Calculated properties

compound & symmetry & system & lab value & theory & result \\
\hline
VSnSe4 & - & sheet, +2% uniaxial strain along a shortest lattice vector, other dimensions held & - & GGA-PBE & DOS near E_F (about ±0.2 eV) 0.483 states/eV per atom \\
VMn & Pm-3m, no. 221 & - & volume = 12.19 Å³/atom (diffraction) & LDA & V/N 11.1 Å³/atom \\
Sn3N4 & I-43d, no. 220 & at 20 GPa & Sn3N4 (γ, spinel, Fd-3m) at ambient pressure: band gap = 1.55 eV & GGA-PBE & calculated minimum vertical band gap 1.575 eV \\
InTe & I4/mcm & - & formation enthalpy = -71.2 kJ/mol (298.15 K, direct synthesis in a calorimetric bomb) & LDA & ΔH_f -0.27 eV/atom \\